Computed values

PBE0 run on BiTeCl (P63mc) finished: lattice parameter a = 4.276 Å, c = 13.688 Å [lab value: a = 4.245, c = 12.399 Å (hexagonal layered low-pressure phase, single crystal, single-crystal XRD)]
OFR2 run on orthorhombic SbSeI (Pnma) finished: lattice parameter a = 8.742 Å, lattice constant b = 4.108 Å, c = 10.549 Å [lab value: a = 8.708, b = 4.131, c = 10.422 Å (on the paper's own axes)]
BEEF-vdW run on B2 AgY finished: lattice parameter a = 3.666 Å [lab value: a = 3.619 Å (300 K)]
GGA-PBEsol run on CeSi (Pnma) finished: lattice parameter a = 8.113 Å, lattice constant b = 3.838 Å, c = 5.738 Å [lab value: a = 8.301, b = 3.966, c = 5.965 Å (295 K, neutron powder diffraction, on the paper's own axes)]